Computed values

We ran PBE+D3(BJ) on Cu_Zn in ordered ZnGa0.5Al1.5O4 (#166) (1 out of 4) and found that its total magnetic moment per cell is 1 Bohr magnetons and its maximum spin magnetic moment on a single atom is 0.685 Bohr magnetons.
When PbLa2O4 (#63) is calculated with MACE-MPA-0 (machine-learned potential), the formation energy is -2.80 eV/atom.
We ran HSE06@PBE on the (10-10) surface of 2H-GaSb (11.2 Å thin film) and found that its computed energy band gap is 0.91 eV. When GaSb (P63mc) is measured, the band gap is 0.84 eV (nanostructure, monochromated valence EELS onset).
We ran revPBE on a nanosheet of AlB3N4 and found that its formation energy is -0.95 eV/atom.
We ran PBE on Sb_Si in sinoite (Si2N2O) (1 out of 12) and found that its computed largest Eg near the Fermi energy is 2.296 eV and its computed occupied-unoccupied gap is 0.442 eV.
We ran PBE on Ta3Nb3C5N (#5) and found that its density ρ is 10.21 g cm⁻³, its avg. NN distance rNN is 2.140 Å, its a is 10.82 Å, its unit-cell edge length b is 5.413 Å, its lattice parameter c is 5.949 Å and its β (conventional cell) is 123.2 °.
When MoReS3Se (Pmn21) is calculated with PBE+D3(BJ), the mean atomic volume is 17.6 A^3/atom.
We ran LDA on B1 HfN (remark: doubtful: it includes the strain energy of another functional's geometry) and found that its formation energy is -2.19 eV/atom. In the lab, HfN (Fm-3m) shows a formation enthalpy of -369.3 kJ/mol (298 K).
When the (11-20) surface of AlBNP (#156) (7.9 Å thin film) is calculated with PBEsol, the computed energy band gap is 1.67 eV.
We ran r2SCAN on MgZn2-type HfAl2 and found that its a is 5.222 Å, its lattice parameter c is 8.652 Å, its density ρ is 7.557 g cm⁻³, its avg. NN distance rNN is 2.738 Å and its minimum nearest-neighbour distance is 2.548 Å. Measurements on it find a = 5.244 Å (MgZn2 type (C14)) and a density of 7.532 g/cm³ (X-ray).
When Al_Si in MgZnSiO4 (#74) (1 out of 8) is calculated with r2SCAN (remark: doubtful: the cells may be in different spin or electronic states, so their differences needn't come from the stated change), the computed largest Eg near the Fermi energy is 3.656 eV.
We ran LDA on a nanosheet of ordered In0.5Ga0.5S (#160) (layer count 1) and found that its formation energy is -0.64 eV/atom.